Simulation summary

Q: What does DFT-HSE06 give for AgAlZr in P-62m, no. 189?
A: The cell volume per atom is 19 Å^3/atom.

Q: What does DFT-r2SCAN give for MgHg2ZnTe4 in Pmm2 (-3% uniaxial strain along [001], other dimensions held)?
A: The electron effective mass m* is 0.08 m_0.

Task: estimate the WC result for Ni$_6$Pd$_2$Pt in C2/m, no. 12.
Answer: electronic density of states near the Fermi level (within about 0.2 eV) 1.598 states/eV per atom, spin polarization near the Fermi level -75.60 % and max. atomic spin moment m$_s$ 0.747 μB

Q: What does DFT-r2SCAN give for NbW in Cmmm, no. 65?
A: The density is 13.70 g/cm^3, the mean distance to the closest neighbouring atom is 2.790 Å, the a is 3.218 Å, the unit-cell parameter b is 4.559 Å, the c-axis lattice parameter is 4.571 Å and the shortest interatomic distance involving W is 2.790 Å.

Task: estimate the DFT-r2SCAN result for GeRu$_5$ in Cmmm, no. 65 (+1.5% [001]/[100] shear strain).
Answer: mean distance to the closest neighbouring atom 2.602 Å, minimum distance from Ge to its nearest neighbors 2.654 Å and longest Ge bond length in the first coordination shell 2.781 Å

Task: estimate the DFT-PBEsol result for In2O3 in C2/m.
Answer: cell volume per atom 12 Å^3/atom
In the lab, In2O3 (R-3c) shows a volume of 12.61 Å³/atom (diffraction).

Q: What does r²SCANh give for In6AsP5 in P31m?
A: The calculated E$_g$^dir is 1.455 eV.

Task: estimate the DFT-PBEsol result for Cu$_2$FeZn in P4/mmm, no. 123 (remark: doubtful).
Answer: cell volume per atom 12 Å^3/atom

Q: What does DFT-PBEsol give for CuGe$_2$SeTe$_2$ in Imm2, no. 44 (remark: doubtful: it relaxed to a cell whose proportions differ from the given one's by over 8%)?
A: The electronic density of states near the Fermi level (within about 0.2 eV) is 0.463 states/eV per atom.

Task: estimate the DFT-r2SCAN result for MgO$_5$Zn$_4$ in Immm, no. 71 ((001) in-plane biaxial strain of +1%) (remark: doubtful).
Answer: m$_h$* (harmonic average over directions) 0.902 m_0

Task: estimate the EAM (force field) result for CoCu in Pm-3m, no. 221.
Answer: elastic constant C$_{11}$ 116.6 GPa, elastic constant C$_{12}$ 131.9 GPa and elastic constant C$_{44}$ 102.8 GPa

Task: estimate the DFT-r2SCAN result for CaGa$_2$Se$_2$Te$_2$ in Cccm, no. 66.
Answer: m$_h$* (harmonic average over directions) 0.544 m_0

Task: estimate the WC result for Fe$_2$InSi in P4/mmm, no. 123.
Answer: electronic density of states near the Fermi level (within about 0.2 eV) 0.988 states/eV per atom, mean Fermi velocity ⟨v$_F$⟩ 2.462 10⁵ m/s, spin polarization near the Fermi level -50.26 % and max. atomic spin moment m$_s$ 0.776 μB

Task: estimate the GAM result for BGa$_2$N$_3$ in Imm2, no. 44 (at a pressure of 7.5 GPa).
Answer: electron effective mass m* 0.29 m_0

Q: What does LDA+SOC give for BaIrO$_3$ in P6$_3$/mmc, no. 194?
A: The electronic density of states near the Fermi level (within about 0.2 eV) is 0.374 states/eV per atom.

Q: What does r²SCAN+SOC give for F$_6$HoLiRb$_2$ in Fm-3m, no. 225?
A: The max. atomic spin moment m$_s$ is 3.817 μB and the largest absolute orbital contribution to an atom's magnetic moment is 0.953 μB.

Q: What does DFT-PBEsol give for Br$_3$CsMn in P6$_3$/mmc, no. 194 ((0001) in-plane biaxial strain of -1%) (remark: not the ground state)?
A: The a is 7.469 Å, the c-axis lattice parameter is 6.419 Å, the density is 4.579 g/cm^3, the mean distance to the closest neighbouring atom is 2.868 Å, the minimum distance from Mn to its nearest neighbors is 2.651 Å and the longest Mn bond length in the first coordination shell is 2.651 Å.
Measurements on unstrained Br3CsMn (CsNiCl3 type, P63/mmc) find a density of 4.33 g/cm³ (X-ray density). Measurements on unstrained Br3CsMn (P63/mmc) find a = 7.618, c = 6.519 Å (powder X-ray diffraction).

Task: estimate the DFT-r2SCAN result for LuCu2O4 in I41/a (+2% uniaxial strain along [001]).
Answer: mean ε$_{trans}$ -0.611 %

Task: estimate the SevenNet-l3i5 (machine-learned potential) result for Mn4GaAl in Cmmm (remark: doubtful: it relaxed to a cell whose proportions differ from the given one's by over 8%).
Answer: softest optical mode frequency at q = 0 (negative if unstable) 99.02 cm-1

Task: estimate the mBEEF result for Cr2AgS4 in Fd-3m (spins parallel).
Answer: cell volume per atom 19 Å^3/atom

Task: estimate the DFT-r2SCAN result for AgCd$_2$InS$_4$ in I-42m, no. 121.
Answer: softest optical mode frequency at q = 0 (negative if unstable) 41.25 cm-1

Task: estimate the DFT-r2SCAN result for In$_3$LiRh$_2$Y$_3$ in P-62m, no. 189.
Answer: electronic density of states near the Fermi level (within about 0.2 eV) 0.544 states/eV per atom

Q: What does N12 give for Cd3Pb3S2Se4 in P3m1?
A: The cell volume per atom is 32 Å^3/atom.

Task: estimate the r²SCAN+D3(BJ) result for S$_2$SeY$_2$ in R-3m, no. 166.
Answer: bulk elastic modulus 34 GPa

Task: estimate the DFT-r2SCAN result for Ta$_3$V$_4$ in I4/mmm, no. 139.
Answer: bulk elastic modulus 195 GPa

Task: estimate the DFT-PBEsol result for Li$_3$NaO$_4$ in P1, no. 1 (atomic ordering with P1 symmetry) (remark: doubtful).
Answer: m$_h$* (harmonic average over directions) 2.920 m_0

Q: What does HSEsol give for Ag$_2$GaY$_4$Zn in R-3m, no. 166?
A: The calculated bandgap is 0.0 eV.

Q: What does DFT-PBEsol give for YNbN2 in P3m1 (P3m1 order with 12% unlike pairs)?
A: The enthalpy of formation is -1.5 eV atom⁻¹.

Q: What does DFT-PBEsol give for Cr$_6$Ge$_6$Ta in P6/mmm, no. 191?
A: The electronic density of states near the Fermi level (within about 0.4 eV) is 0.935 states/eV per atom.

Q: What does DFT-PBEsol give for CN$_3$Ti$_2$V$_2$ in Cmmm, no. 65?
A: The cell volume per atom is 9 Å^3/atom.

Task: estimate the DFT-PBEsol result for VCo3 in Pm-3m (+3% biaxial strain in the (111) plane, other dimensions held).
Answer: electronic density of states near the Fermi level (within about 0.2 eV) 0.977 states/eV per atom, mean Fermi velocity ⟨v$_F$⟩ 2.503 10⁵ m/s, strain energy 36.93 meV atom⁻¹ and direction-averaged in-plane stress σ$_{ip}$ (positive for tension) 17.73 GPa

Q: What does DFT-r2SCAN give for Co$_4$Mo$_3$Sn$_2$ in P-3m1, no. 164 (+2.25% [1-100]/[0001] shear strain)?
A: The mean distance to the closest neighbouring atom is 2.616 Å, the minimum distance from Mo to its nearest neighbors is 2.613 Å and the longest Mo bond length in the first coordination shell is 3.094 Å.